DFT results

According to LDA, a two-dimensional crystal of SnTiSe4 (on the lattice of SnGeSe4) has a density of electronic states g(E) within roughly 0.2 eV on either side of the Fermi level of 0.267 states/eV per atom.
At the EAM (force field) level, hcp copper in No. 194 (-2% biaxial strain in the (0001) plane) (remark: without LO-TO splitting) shows an ω_max(Γ) of 260 1/cm.
According to optB88-vdW, InVTe2Se2 in No. 187 (remark: doubtful: it includes the strain energy of another functional's geometry) has a formation energy from the elements of -0.19 eV/atom.
According to GGA-PBEsol, GaAlN2 in No. 156 (+1% biaxial strain in the (0001) plane, other dimensions held) has an average nearest-neighbour interatomic distance of 1.923 Å, a d_min(Ga–first shell) of 1.944 Å and a distance from gallium to the furthest atom in its first coordination sphere of 1.973 Å.
At the vdW-DF-cx level, indium monosulfide (InS) in No. 12 (remark: without LO-TO splitting) shows an ω_max(Γ) of 288 1/cm. As measured, InS (Pnnm) has a highest zone-centre phonon of 317.6 cm⁻¹ (single crystal, 300 K, Raman scattering).
At the PBE0 level, Cd2SnGeO6 in No. 146 shows a theoretical bandgap of 3.23 eV.
According to GGA-PBE, Mg3SmMnCu in Cmmm has a unit cell dimension a of 13.00 Å, a lattice parameter b of 20.15 Å and a lattice parameter c of 3.894 Å.
According to GGA-PBEsol, SnSi2Ge3 in No. 156 has a density of electronic states g(E) within roughly 0.2 eV on either side of the Fermi level of 0.052 states/eV per atom.
At the GGA-PBE level, Tl4GaAlSb6 in No. 6 (remark: doubtful) shows a density of electronic states g(E) within roughly 0.4 eV on either side of the Fermi level of 0.132 states/eV per atom.
According to LDA, silver chromium diselenide (AgCrSe2) in No. 160 (+1% biaxial strain in the (0001) plane) has a theoretical bandgap of 0.24 eV. Measurements on unstrained AgCrSe2 (ordered layered phase, R3m) find a band gap of 0.5 eV (single crystal, optical conductivity from reflectivity).
At the rev-vdW-DF2 level, SnZnS2 in No. 160 (+1.2% biaxial strain in the (0001) plane) shows a unit cell dimension a of 3.880 Å, a D_calc of 4.103 g/cm^3, an average nearest-neighbour interatomic distance of 2.453 Å, a d_min(S–first shell) of 2.277 Å and a distance from sulfur to the furthest atom in its first coordination sphere of 2.629 Å.
At the GGA-PBE level, LiNb2AgO6 in No. 155 (+2% uniaxial strain along [0001], other dimensions held) shows an E_strain of 3.507 meV/atom and a uniaxial stress σ (positive in tension) of 4.715 GPa.
According to GGA-PBE, In2Al2P3As in No. 160 (-2.4% biaxial strain in the (0001) plane) has a theoretical direct gap E_g,dir of 1.266 eV.
According to LDA, Mg2CdZnO4 in No. 123 (+2% uniaxial strain along [110]) has a volume per atom of 10.4 Å³ per atom.
At the GGA-PBE level, germanium carbide (GeC) in No. 6 (-1% uniaxial strain along [100]) shows a density of electronic states g(E) within roughly 0.4 eV on either side of the Fermi level of 0.221 states/eV per atom, an E_strain of 0.839 meV/atom and a uniaxial stress σ (positive in tension) of -1.950 GPa.
According to GGA-PBE, MnFeNi6 in No. 123 has a unit cell dimension a of 3.559 Å, a lattice parameter c of 7.115 Å, a D_calc of 8.531 g/cm^3 and an average nearest-neighbour interatomic distance of 2.500 Å.